| crystal | space group | system | functional | calculated min. direct gap [eV] | lab value |
|---|---|---|---|---|---|
| CsSnTlCl6 | P312 | - | evGW@r2SCAN | 4.345 | - |
| CsLaS2O8 | P-3m1 | - | RS-DDH | 9.078 | - |
| titanium dioxide | P21/c | - | GGA-PBEsol | 3.328 | TiO2 (anatase, I41/amd): smallest direct gap = 3.98 eV (experiment quoted from earlier work) |
| rhombohedral perovskite lanthanum cobaltite | - | - | HSE06 | 2.658 | band gap = 0.3 eV (at an unstated temperature, by optical conductivity) |
| Au2HgSiSSe3 | Cm | - | HSE06 | 1.619 | - |
| Rb2AuAgTe2 | C2/m | on the lattice of Rb2AuAgSe2 | PBE0 | 2.789 | - |
| α-Bi2O3 | P21/c | - | GW (G0W0@PBEsol) | 3.369 | Bi2O3 (β, tetragonal, P-421c): band gap = 2.58 eV |
| MgHg3S3Te | Pmn21 | on the lattice of CdHg3S3Te | HSE06 | 1.091 | - |